Computed values

When LiAlS<sub>2</sub> (P3m1) (+1.5% equibiaxial strain in (0001)) is calculated with DFT (PBEsol), the minimum optical phonon frequency ω<sub>min</sub> at the Γ point (imaginary modes negative) is 86.28 cm⁻¹.

In the lab, GeO2 (P42/mnm) shows an electronic permittivity of 4.1 (in the basal plane). In the lab, GeO2 (amorphous) shows a refractive index of 1.607 (at 589 nm). When GeO2 (C2221) is calculated with DFT (PBE), the minimum optical phonon frequency ω<sub>min</sub> at the Γ point (imaginary modes negative) is -68.13 cm⁻¹, the average high-frequency dielectric constant is 2.765 and the mean long-wavelength refractive index is 1.663.

When SiGe (P3m1) (-0.75% equibiaxial strain in (0001)) is calculated with DFT (PBEsol), the minimum optical phonon frequency ω<sub>min</sub> at the Γ point (imaginary modes negative) is 68.86 cm⁻¹.

When hexagonal-diamond Ge (P6<sub>3</sub>/mmc) (uniaxial strain ε = +1.6% along [11-20]) is calculated with AM05, the minimum optical phonon frequency ω<sub>min</sub> at the Γ point (imaginary modes negative) is 50.11 cm⁻¹.

When a freestanding sheet of ZrSnS<sub>4</sub> (uniaxial ΔL/L<sub>0</sub> = +1% along the in-plane direction orthogonal to a shortest lattice vector) is calculated with DFT (PBE), the minimum optical phonon frequency ω<sub>min</sub> at the Γ point (imaginary modes negative) is 27.93 cm⁻¹.

When ε-HfH2 (I4/mmm) is calculated with DFT (PBE), the minimum optical phonon frequency ω<sub>min</sub> at the Γ point (imaginary modes negative) is 1013 cm⁻¹.

We ran GFN1-xTB (tight binding) on B1 AgBr (-1% equibiaxial strain in (111)) and found that its minimum optical phonon frequency ω<sub>min</sub> at the Γ point (imaginary modes negative) is 64.32 cm⁻¹.

We ran DFT (PBE) on AlCu (P-6m2) (+1% uniaxial strain along [1-100]) and found that its minimum optical phonon frequency ω<sub>min</sub> at the Γ point (imaginary modes negative) is 169.9 cm⁻¹.

When InNbC<sub>2</sub> (P6<sub>3</sub>mc) is calculated with DFT (PBE), the minimum optical phonon frequency ω<sub>min</sub> at the Γ point (imaginary modes negative) is 53.65 cm⁻¹.

We ran revPBE on GeSi<sub>5</sub> (Imm2) and found that its minimum optical phonon frequency ω<sub>min</sub> at the Γ point (imaginary modes negative) is 119.0 cm⁻¹.

When MgTe (P63mc) (+1% uniaxial strain along [11-20]) is calculated with DFT (PBEsol), the minimum optical phonon frequency ω<sub>min</sub> at the Γ point (imaginary modes negative) is 28.42 cm⁻¹ and the average high-frequency dielectric constant is 5.586.

We ran SevenNet-l3i5 (machine-learned potential) on InPb2BiO6 (Fm-3m) and found that its minimum optical phonon frequency ω<sub>min</sub> at the Γ point (imaginary modes negative) is -212.5 cm⁻¹.

We ran rigid-ion Morse (force field) on SrCaSn2O6 (Imm2) and found that its minimum optical phonon frequency ω<sub>min</sub> at the Γ point (imaginary modes negative) is 56.32 cm⁻¹.

We ran DFT-LDA on WS<sub>2</sub> (P6<sub>3</sub>/mmc) (ε<sub>biax</sub> = +2% in the (0001) plane, all other strains zero) and found that its minimum optical phonon frequency ω<sub>min</sub> at the Γ point (imaginary modes negative) is 30.47 cm⁻¹.

We ran DFT (PBEsol) on Ga4PAs3 (Amm2) (+3% biaxial strain in the (001) plane, other dimensions held) and found that its minimum optical phonon frequency ω<sub>min</sub> at the Γ point (imaginary modes negative) is 63.95 cm⁻¹.

We ran DFT (PBEsol) on Fe3Si (Fm-3m) and found that its minimum optical phonon frequency ω<sub>min</sub> at the Γ point (imaginary modes negative) is 265.2 cm⁻¹.

When WMo<sub>2</sub>N<sub>3</sub> (P6<sub>3</sub>/mmc) is calculated with SevenNet-0 (machine-learned potential), the minimum optical phonon frequency ω<sub>min</sub> at the Γ point (imaginary modes negative) is 52.96 cm⁻¹.

When InGa<sub>2</sub>As<sub>2</sub>Sb (Imm2) (-1% equibiaxial strain in (001)) is calculated with PET-OMat-S (machine-learned potential), the minimum optical phonon frequency ω<sub>min</sub> at the Γ point (imaginary modes negative) is 48.32 cm⁻¹.

When Ba<sub>4</sub>TeSe<sub>3</sub> (Pm-3m) is calculated with DFT (PBE), the minimum optical phonon frequency ω<sub>min</sub> at the Γ point (imaginary modes negative) is 47.13 cm⁻¹, the average high-frequency dielectric constant is 5.427, the mean long-wavelength refractive index is 2.330 and the linear birefringence (e-ray index minus o-ray index) is 0.000.

When half-Heusler ScNiBi (F-43m) is calculated with SevenNet-l3i5 (machine-learned potential), the minimum optical phonon frequency ω<sub>min</sub> at the Γ point (imaginary modes negative) is 154.2 cm⁻¹.

We ran MACE-MPA-0 (machine-learned potential) on ZrHf3O8 (P2/m) and found that its minimum optical phonon frequency ω<sub>min</sub> at the Γ point (imaginary modes negative) is 79.14 cm⁻¹.

We ran DFT (PBE) on hcp Ru (P63/mmc) and found that its minimum optical phonon frequency ω<sub>min</sub> at the Γ point (imaginary modes negative) is 188.4 cm⁻¹.

When YCu2InO4 (P-3m1) is calculated with MACE-MPA-0 (machine-learned potential), the minimum optical phonon frequency ω<sub>min</sub> at the Γ point (imaginary modes negative) is 41.07 cm⁻¹.

We ran DFT (PBE) on anti-CdI2-type Ti<sub>2</sub>O (P-3m1) (ε<sub>biax</sub> = -4.5% in the (0001) plane, all other strains zero) and found that its minimum optical phonon frequency ω<sub>min</sub> at the Γ point (imaginary modes negative) is 181.2 cm⁻¹.